Ge7Si (space group P3m1) by DFT (LDA) → lowest ω_opt(Γ) (< 0 if imaginary) 51.82 cm-1
boron nitride (space group #42) by r²SCAN+rVV10 → atomic volume 8.9 Å³ per atom; vs observed: BN (F-43m): volume 5.91 Å³/atom (diffraction)
ordered WS0.75Se1.25 (space group #156) by rev-vdW-DF2 (remark: doubtful) → CBM effective mass 0.44 m_e
Co1 Pt1 Ru1 Si6 (space group #44), -0.75% biaxial strain in the (100) plane by PET-MAD-S 1.6 (machine-learned potential) (remark: doubtful: it relaxed to a cell whose proportions differ from the given one's by over 8%) → atomic volume 14.3 Å³ per atom
K2TeOF4 (space group Cmcm), at 3 GPa by DFT-PBEsol → atomic volume 15.9 Å³ per atom; vs observed: K2TeOF4 (Cmcm) at ambient pressure: volume 17.95 Å³/atom (diffraction)
Co1 Ni2 Pt1 Si4 (space group #6) by DFT (LDA) (remark: doubtful: it includes the strain energy of another functional's geometry) → ΔE_f -0.63 eV/atom
spinel ferrous chromite by HSE03 → calculated band gap 0.00 eV; vs observed: FeCr2O4 (Fddd): band gap 2.5 eV (single crystal, 10 K, optical conductivity onset from reflectivity)
MoSTe, sheet by vdW-DF-cx (remark: doubtful) → electron affinity 3.36 eV
Cd2 Mg1 Se3 (space group #4), +1% uniaxial strain along [010] by PET-OMAD-S (machine-learned potential) → strain energy 0.312 meV atom⁻¹, applied uniaxial stress (σ > 0 for tension) 0.372 GPa
N1 Zr2 (space group #136) by DFT-PBEsol → atomic volume 15.8 Å³ per atom
Pt4GeV (space group P-6m2), -2.4% biaxial strain in the (0001) plane by LAK → net spin moment 0.29 μB/atom
Se3 Ta1 Te1 W1 (space group #156), +2.4% biaxial strain in the (0001) plane by WC → density of electronic states g(E) within roughly 0.2 eV on either side of the Fermi level 0.471 states/eV per atom